trigonal GaBPSb (P3m1) by GGA-PBEsol -> unit-cell parameter a 3.742 Å, c-axis length 6.268 Å, calculated density 5.097 g cm⁻³, mean nearest-neighbour distance 2.148 Å, shortest P nearest-neighbour distance 1.982 Å, longest P bond length in the first coordination shell 1.982 Å
MgZn2O3 (I4/mmm), -2.25% uniaxial strain along [001] by GGA-PBEsol -> unit-cell parameter a 3.034 Å, c-axis length 12.44 Å, calculated density 5.891 g cm⁻³, mean nearest-neighbour distance 2.070 Å, shortest O nearest-neighbour distance 2.064 Å, longest O bond length in the first coordination shell 2.145 Å
B2 NiAl by GGA-PBEsol -> unit-cell parameter a 2.862 Å, calculated density 6.067 g cm⁻³, mean nearest-neighbour distance 2.479 Å, average bond length from Ni to its 8 closest atoms 2.479 Å; vs observed: a = 2.881 Å (B2), density 5.86 g/cm³
hexagonal NbB2 by GGA-PBEsol -> unit-cell parameter a 3.094 Å, c-axis length 3.291 Å, calculated density 6.970 g cm⁻³, mean nearest-neighbour distance 2.000 Å, average bond length from Nb to its 12 closest atoms 2.429 Å; vs observed: a = 3.11, c = 3.268 Å (AlB2 type), density 6.97 g/cm³ (hexagonal)
rock salt ScSe (Fm-3m) by GGA-PBEsol -> unit-cell parameter a 5.396 Å, calculated density 5.240 g cm⁻³, mean nearest-neighbour distance 2.698 Å; vs observed: a = 5.398 Å (NaCl type, 298 K)
rock salt TiN by r²SCAN -> unit-cell parameter a 4.232 Å, calculated density 5.420 g cm⁻³, mean nearest-neighbour distance 2.116 Å, average bond length from Ti to its 6 closest atoms 2.116 Å; vs observed: a = 4.244 Å, density 5.43 g/cm³ (face-centred cubic)
B2 ScAg (Pm-3m), at 7.5 GPa by GGA-PBEsol -> unit-cell parameter a 3.305 Å, calculated density 7.031 g cm⁻³, mean nearest-neighbour distance 2.862 Å, shortest Ag nearest-neighbour distance 2.862 Å, longest Ag bond length in the first coordination shell 2.862 Å, relative volume change -6.695 %; vs observed: ScAg (CsCl type, Pm-3m) at ambient pressure: a = 3.412 Å (298 K)
tetragonal NiSi3P4 (I-42m), -1% (001) biaxial strain by GGA-PBEsol -> unit-cell parameter a 5.111 Å, c-axis length 10.45 Å, calculated density 3.245 g cm⁻³, mean nearest-neighbour distance 2.184 Å, shortest P nearest-neighbour distance 2.136 Å, longest P bond length in the first coordination shell 2.271 Å; vs observed: unstrained NiSi3P4 (tetragonal famatinite type, I-42m): a = 5.155, c = 10.345 Å (300 K, powder XRD)
wurtzite GaN (P63mc), at 12 GPa by GGA-PBEsol -> unit-cell parameter a 3.122 Å, c-axis length 5.089 Å, calculated density 6.474 g cm⁻³, mean nearest-neighbour distance 1.909 Å, shortest Ga nearest-neighbour distance 1.909 Å, longest Ga bond length in the first coordination shell 1.915 Å; vs observed: GaN (wurtzite, P63mc): a = 3.189, c = 5.186 Å (single crystal, 5e+19 carriers per cm³, 298 K, high-pressure grown platelets); GaN (wurtzite, P63mc) at ambient pressure: density 6.15 g/cm³
α-AlF3, +3% (0001) biaxial strain by GGA-PBEsol -> unit-cell parameter a 5.094 Å, c-axis length 12.40 Å, calculated density 3.002 g cm⁻³, mean nearest-neighbour distance 1.810 Å, shortest Al nearest-neighbour distance 1.810 Å, longest Al bond length in the first coordination shell 1.810 Å; vs observed: unstrained AlF3 (R-3c): a = 4.925, c = 12.448 Å (diffraction); unstrained AlF3 (trigonal, R-3c): density 3.1 g/cm³
L12 Pt3Sn (Pm-3m) by GGA-PBEsol -> unit-cell parameter a 4.006 Å, calculated density 18.18 g cm⁻³, mean nearest-neighbour distance 2.833 Å, average bond length from Sn to its 12 closest atoms 2.833 Å; vs observed: a = 3.99 Å (cP4)
cubic AuGa2 (Fm-3m), P = 10 GPa by GGA-PBEsol -> unit-cell parameter a 5.908 Å, calculated density 10.84 g cm⁻³, mean nearest-neighbour distance 2.558 Å, shortest Au nearest-neighbour distance 2.558 Å, longest Au bond length in the first coordination shell 2.558 Å, relative volume change -8.509 %; vs observed: AuGa2 (Fm-3m) at ambient pressure: a = 6.055 Å (4.2 K)
rutile IrO2 by GGA-PBEsol -> unit-cell parameter a 4.472 Å, c-axis length 3.154 Å, calculated density 11.81 g cm⁻³, mean nearest-neighbour distance 1.953 Å, shortest O nearest-neighbour distance 1.953 Å, longest O bond length in the first coordination shell 1.987 Å; vs observed: a = 4.499, c = 3.146 Å (rutile), density 11.7 g/cm³ (tetragonal, 298 K)
rock salt LaP, P = 4 GPa by GGA-PBEsol -> unit-cell parameter a 5.884 Å, calculated density 5.540 g cm⁻³, mean nearest-neighbour distance 2.942 Å, shortest P nearest-neighbour distance 2.942 Å, longest P bond length in the first coordination shell 2.942 Å, relative volume change -4.594 %; vs observed: LaP (Fm-3m) at ambient pressure: density 5.22 g/cm³; LaP (cubic, Fm-3m) at ambient pressure: a = 6.02 Å
fcc Pt, P = 3 GPa by GGA-PBEsol -> unit-cell parameter a 3.905 Å, calculated density 21.76 g cm⁻³, mean nearest-neighbour distance 2.761 Å, shortest Pt nearest-neighbour distance 2.761 Å, longest Pt bond length in the first coordination shell 2.761 Å, relative volume change -1.010 %; vs observed: Pt (cubic, Fm-3m) at ambient pressure: a = 3.923 Å (300 K); Pt (native platinum, Fm-3m) at ambient pressure: density 21.45 g/cm³
rhombohedral NaHF2 (R-3m) by GGA-PBEsol -> unit-cell parameter a 3.464 Å, c-axis length 13.77 Å, calculated density 2.160 g cm⁻³, mean nearest-neighbour distance 1.435 Å, shortest Na nearest-neighbour distance 2.307 Å, longest Na bond length in the first coordination shell 2.307 Å; vs observed: a = 3.468, c = 13.76 Å (298 K, X-ray powder diffraction with a tungsten internal standard), density 2.14 g/cm³
A15 Nb3Sn by r²SCAN -> unit-cell parameter a 5.305 Å, calculated density 8.841 g cm⁻³, mean nearest-neighbour distance 2.731 Å, shortest Sn nearest-neighbour distance 2.966 Å, longest Sn bond length in the first coordination shell 2.966 Å; vs observed: a = 5.29 Å (A15, annealed at 1200 C), density 8.95 g/cm³ (Cr3Si type)
cubic Mg3NF3 (Pm-3m), -1.2% (111) biaxial strain by GGA-PBEsol -> unit-cell parameter a 4.185 Å, calculated density 3.261 g cm⁻³, mean nearest-neighbour distance 2.092 Å, shortest Mg nearest-neighbour distance 2.092 Å, longest Mg bond length in the first coordination shell 2.092 Å, ε_zz (z normal to the (111) plane) 0.576 %; vs observed: unstrained Mg3NF3 (Pm-3m): a = 4.216 Å (diffraction); unstrained Mg3NF3 (cubic, Pm-3m): density 3.18 g/cm³ (X-ray density, powder X-ray diffraction)
MgAgAs-type LuAuSn by GGA-PBEsol -> unit-cell parameter a 6.558 Å, calculated density 11.56 g cm⁻³, mean nearest-neighbour distance 2.840 Å; vs observed: a = 6.565 Å (MgAgAs type)
tetragonal Na2PtH4 (I4/mmm), +2% (001) biaxial strain by GGA-PBEsol -> unit-cell parameter a 5.296 Å, c-axis length 6.573 Å, calculated density 4.415 g cm⁻³, mean nearest-neighbour distance 1.893 Å, shortest Na nearest-neighbour distance 2.501 Å, longest Na bond length in the first coordination shell 2.501 Å; vs observed: unstrained Na2PtH4 (I4/mmm): a = 5.274, c = 6.788 Å (powder diffraction)
coloradoite (HgTe) by GGA-PBEsol -> unit-cell parameter a 6.526 Å, calculated density 7.843 g cm⁻³, mean nearest-neighbour distance 2.826 Å, average bond length from Hg to its 4 closest atoms 2.826 Å; vs observed: a = 6.45 Å (cF8), density 8.0855 g/cm³ (coloradoite, X-ray)
NbW2 (I4/mmm) by GGA-PBEsol -> unit-cell parameter a 3.184 Å, c-axis length 9.598 Å, calculated density 15.72 g cm⁻³, mean nearest-neighbour distance 2.744 Å
cubic Li3Sb, -1% [111] uniaxial strain by r²SCAN -> unit-cell parameter a 6.511 Å, calculated density 3.432 g cm⁻³, mean nearest-neighbour distance 2.799 Å, shortest Li nearest-neighbour distance 2.798 Å, longest Li bond length in the first coordination shell 2.826 Å, mean transverse normal strain 0.018 %; vs observed: unstrained Li3Sb (β, Fm-3m): density 3.29 g/cm³; unstrained Li3Sb (β, cubic, Fm-3m): a = 6.56 Å
MgAl2O4 spinel, P = 4.5 GPa by GGA-PBEsol -> unit-cell parameter a 8.045 Å, calculated density 3.629 g cm⁻³, mean nearest-neighbour distance 1.913 Å, shortest O nearest-neighbour distance 1.911 Å, longest O bond length in the first coordination shell 1.927 Å, relative volume change -2.212 %; vs observed: MgAl2O4 (spinel, Fd-3m) at ambient pressure: a = 8.08 Å (299 K, X-ray diffraction), density 3.58 g/cm³ (transparent ceramic)
trigonal CaZn2Sb2 (P-3m1), P = 1 GPa by r²SCAN -> unit-cell parameter a 4.416 Å, c-axis length 7.402 Å, calculated density 5.504 g cm⁻³, mean nearest-neighbour distance 2.779 Å, shortest Ca nearest-neighbour distance 3.184 Å, longest Ca bond length in the first coordination shell 3.184 Å; vs observed: CaZn2Sb2 (P-3m1) at ambient pressure: a = 4.441, c = 7.464 Å (diffraction)
alpha-MoB2 by r²SCAN -> unit-cell parameter a 3.019 Å, c-axis length 3.330 Å, calculated density 7.431 g cm⁻³, mean nearest-neighbour distance 1.965 Å; vs observed: a = 3.05 Å (AlB2 (C32) type, boron-deficient, near 70 at.% B, X-ray diffraction), density 7.8 g/cm³ (hexagonal)